First-principles data

We ran DFT-PBEsol on ordered Mg0.5Zn0.5O (No. 115) and found that its crystallographic density Dx is 4.273 g/cm^3, its mean NN distance is 1.971 Å, its unit-cell edge length a is 3.248 Å, its lattice parameter c is 4.483 Å and its average Mg-site bond length (4 nearest neighbors) is 1.968 Å.

We ran DFT-PBE on IrCoSi2 (No. 26) and found that its E_f is -0.62 eV per atom.

We ran MACE-MPA-0 (machine-learned potential) on CoRu2Si6 (Immm) and found that its B0 is 176 GPa.

We ran DFT-PBEsol on Zn2PI (No. 160) and found that its E_f is -0.33 eV per atom.

We ran WC on Mn3IrN (P-4m2) and found that its magnetization M is 0.00 μ_B/atom.

When Ba2SnTiO6 (No. 123) (-3% biaxial strain parallel to (001)) is calculated with rigid-ion Morse (force field), the volume is 13.0 A^3/atom.

We ran PET-MAD-S 1.6 (machine-learned potential) on double perovskite BYNO and found that its volume is 15.1 A^3/atom. Experimentally, it has a volume of 14.99 Å³/atom (diffraction).

We ran MACE-MPA-0 (machine-learned potential) on tungsten phosphide (WP) (No. 187) (remark: without LO-TO splitting) and found that its ω_max(Γ) is 314 cm-1.

We ran DFT-PBEsol on MnFeNi2 (Pmmm) (+2% biaxial strain in the (001) plane) and found that its magnetization M is 0.00 μ_B/atom.

When Pb3HfTi2O9 (No. 8) is calculated with DFT-PBEsol, the hole effective mass (harmonic mean over directions) is 0.520 m_0.

When AgLiBeS2 (I-4m2) is calculated with DFT-PBEsol, the volume is 14.9 A^3/atom.

When HfZrSn2S8 (P3m1) is calculated with PET-OMAD-S+D3(BJ) (machine-learned potential) (remark: without LO-TO splitting), the ω_max(Γ) is 360 cm-1.